Computed values

Within MACE-MPA-0 (machine-learned potential), InAlGaAs2Sb in Cm is found to have a volume of 27.6 Å³/atom.
KAlTe2 in C2/c was studied in DFT-r2SCAN, where its mean K-site bond distance (CN = 8) equals 3.796 angstrom.
rock-salt zirconium monophosphide was studied in DFT (LDA), where its volume equals 17.6 Å³/atom. As measured, ZrP (Fm-3m) has a volume of 18.30 Å³/atom (diffraction).
B4PAsSb2 in Pmm2, #25 (at 3 gigapascals) was studied in DFT-r2SCAN (remark: without LO-TO splitting), where its highest Γ-point phonon frequency equals 724 cm^-1.
Al3MoTi2 in P2/m, #10 was studied in DFT-PBEsol, where its electronic DOS in a window of about ±0.4 eV centered on the Fermi energy equals 0.619 states/eV per atom.
AuPd3Fe2 in P4/mmm, #123 was studied in HSEsol (remark: without LO-TO splitting), where its highest Γ-point phonon frequency equals 254 cm^-1.
Within DFT-PBEsol, ordered KMgAs0.5P0.5 in P4mm, #99 (1/1 SL) is found to have an isotropic shear modulus μ (Hill approximation) of 20.41 GPa, an E_VRH of 50.10 GPa, a highest Γ-point phonon frequency of the simulation cell of 321.3 cm^-1, a ν_VRH of 0.227, a polycrystalline longitudinal sound velocity of 4.781 km/s and a transverse sound velocity vt of the polycrystalline aggregate of 2.840 km/s.
ordered Zn0.4Cd0.6S0.2Se0.8 in Imm2, #44 ((001) in-plane biaxial strain of +1.5%) was studied in vdW-DF2, where its theoretical Eg (direct) equals 0.357 eV.
Within DFT-r2SCAN, CdB2PbO6 in R-3, #148 is found to have a volume of 11.3 Å³/atom.
Within DFT-HSE06, Si2CN4 in Aea2 (+1.2% uniaxial strain along [100]) is found to have a theoretical Eg (direct) of 5.884 eV, a strain-induced change in total energy of 0.898 meV atom⁻¹ and a uniaxial normal stress (compression negative) of 1.814 GPa.
Li2NaInCl6 in R3 (-2.4% biaxial strain in the (10-10) plane, other dimensions held) was studied in DFT-HSE06, where its mean nearest-neighbor separation equals 2.493 angstrom, its shortest Na nearest-neighbour distance equals 2.663 angstrom and its distance from Na to its farthest first-shell neighbor equals 2.862 angstrom.
Within AM05, CuRhAg4 in I422, #97 (remark: doubtful: it includes the strain energy of another functional's geometry) is found to have a formation enthalpy of 0.29 eV/atom.